Crystal  Space group  System  measured  Method  Remark  Result
PbMgLi₂S₄  I4̄  -  -  BLYP  -  hole mass (harmonic mean over directions) 0.673 m_e
ZnCd₃Mg₂O₆  P2/m  uniaxial strain ∥ [010]: -0.5%  -  SevenNet-l3i5 (machine-learned potential)  -  volume 12.3 Å³ per atom
Sc2Rh4ZnIn  R-3m  -  -  HSE06  -  calculated band gap 0.00 eV
ordered Ba₀.₂₅Sr₀.₇₅PtTe  C2/m  uniaxial strain ∥ [010]: +0.5%  -  PBEsol  -  energy relative to the unstrained cell 0.152 meV/atom; uniaxial stress, positive in tension 0.395 GPa
HfGeSeTe₃  Cmc2₁  -  -  PET-OMat-S+D3(BJ) (machine-learned potential)  without LO-TO splitting  highest zone-center phonon 234 cm⁻¹
SnPd₅Te₂  I4/mmm  ε_biax = -2% in the (001) plane  -  LDA  -  density of states within about 0.2 eV of the Fermi level 0.316 states/eV per atom
C₈H₁₈N₂Te₄  C2/m  under an applied pressure of 1 GPa  -  r2SCAN+D3(BJ)  without LO-TO splitting  highest zone-center phonon 3127 cm⁻¹
Cu₂CeLa₃O₈  Amm2  under an applied pressure of 6 GPa  -  r2SCAN  doubtful: the average over energy may be far from the value at the Fermi level itself, and can even change the other way  density of states within about 0.4 eV of the Fermi level 0.499 states/eV per atom
Ge₇S₆Te  R3̄m  -  -  r2SCAN  -  density 4.788 g/cm³; mean distance to the nearest neighbour 2.725 Å; lattice constant a 3.877 Å; lattice constant c 66.21 Å; mean distance from the Ge site to its 6 nearest neighbours 2.739 Å
GaAuSe₂  R3̄m  -  -  PET-OMAD-S (machine-learned potential)  -  formation energy -0.23 eV per atom
Li₂MgSiS₄  Aem2  -  -  PBEsol+D3  -  formation energy -1.20 eV per atom
Co₂MnTa  P4/mmm  ++− spin pattern  -  MS-PBEl  -  magnetic moment 0.14 μB per atom
Pb₂AuPt  R3̄m  -  -  LDA  doubtful: it includes the strain energy of another functional's geometry  energy relative to the P-3m1 structure 145.9 meV/atom
GaTi₆Si  P6̄m2  -  -  r2SCAN  -  lattice constant a 5.658 Å; lattice constant c 4.564 Å; density 5.054 g/cm³; mean distance to the nearest neighbour 2.757 Å
ordered WReS₂.₅Te₁.₅  P3m1  ε_biax = -1% in the (0001) plane  -  WC  -  density of states within about 0.4 eV of the Fermi level 0.333 states/eV per atom
BiRuCeO  P4/nmm  -  -  rev-vdW-DF2  doubtful: it includes the strain energy of another functional's geometry  formation energy -1.46 eV per atom
Be₃Ba₃As₂PH₃  R3  -  -  r2SCAN  -  volume 18.1 Å³ per atom
CdAt₂  I4̄2d  -  -  HISS  -  elastic Debye temperature 71.01 K
AuAg2Te2  C2/m  -  -  LDA  -  density of states within about 0.2 eV of the Fermi level 0.280 states/eV per atom
ordered WS₁.₅Te₀.₅  -  two-dimensional crystal  -  r2SCAN  doubtful  ionization energy 5.95 eV
Rh₂SrSiGe  I4mm  -  -  HSE06  -  volume 18.3 Å³ per atom
ordered SrCd₀.₅Zn₀.₅OS  P3m1  -  -  TASK  -  electron effective mass 0.33 electron masses
IrCo₅  P4/mmm  -  -  r2SCAN  -  volume 11.6 Å³ per atom
RbTlSc2Te4  P-6m2  -  -  SevenNet-0 (machine-learned potential)  -  shear modulus (Hill average) 11.90 GPa; Young's modulus (Hill average) 31.09 GPa; elastic constant C11 41.58 GPa; elastic constant C12 17.37 GPa; elastic constant C13 19.46 GPa; elastic constant C33 45.41 GPa
BiBaS₃  Pm3̄m  -  -  HSE06  -  density of states within about 0.2 eV of the Fermi level 0.222 states/eV per atom; shear modulus (Hill average) 29.55 GPa; Young's modulus (Hill average) 75.50 GPa; elastic constant C11 111.9 GPa; elastic constant C12 28.93 GPa; elastic constant C44 23.49 GPa
Ir₂MgO₆  Cmmm  -  -  LDA  doubtful: it includes the strain energy of another functional's geometry  formation energy -1.67 eV per atom
Ga₅InP₂Sb₄  P3m1  -  -  r2SCAN  -  density 5.216 g/cm³; mean distance to the nearest neighbour 2.539 Å; lattice constant a 4.213 Å; lattice constant c 20.97 Å; mean distance from the Sb site to its 4 nearest neighbours 2.653 Å
Ga₂Mo₂C  P6₃/mmc  uniaxial strain ∥ [0001]: -1.6%  -  LDA  -  density of states within about 0.2 eV of the Fermi level 0.430 states/eV per atom
BiCa₂I  R3̄m  P2/m site ordering, fraction of unlike pairs = 50%  -  HSE06  doubtful: it includes the strain energy of another functional's geometry  energy relative to the R-3m order -0.047 meV/atom
WCo2Pt  P4/mmm  -  -  r2SCAN  -  formation energy 0.06 eV per atom
Ag4Cd2Sn2SOTe6  Cm  -  -  MACE-MPA-0 (machine-learned potential)  -  shear modulus (Hill average) 10.50 GPa; Young's modulus (Hill average) 28.70 GPa; Poisson's ratio (Hill average) 0.367; longitudinal speed of sound in a polycrystal 2.937 km/s; transverse speed of sound in a polycrystal 1.346 km/s; elastic Debye temperature 144.4 K
C₁₈H₁₀Cl₂O₂S₂  P1̄  uniaxial strain ∥ [100]: -3.6%  unstrained C18H10Cl2O2S2 (P-1): optical gap 2.08 eV (295 K, optical spectroscopy)  HSE06+D3(BJ)  -  calculated smallest direct gap 1.982 eV